compound; symmetry; case; method; result; observed
SnGe7; R3; -; WC; theoretical electronic band gap 0.00 eV; SnGe7 (alloy, Fd-3m): band gap = 0.49 eV (film, 4 K, photoluminescence peak)
CuAu3; I4/mmm; +2.4% equibiaxial strain in (100), other strain components zero; r2SCAN meta-GGA; "average distance from each atom to its closest neighbor 2.859 Å; minimum first-shell distance around Au 2.857 Å; largest Au–ligand distance in the first coordination shell 2.928 Å"; -
PdRuSi; F-43m; -; DFT (PBEsol); ΔHf -0.43 eV atom⁻¹; -
Co2CdP2; I4/mmm; +1.5% equibiaxial strain in (100), other strain components zero; HSE06 hybrid DFT; theoretical electronic band gap 0.00 eV; -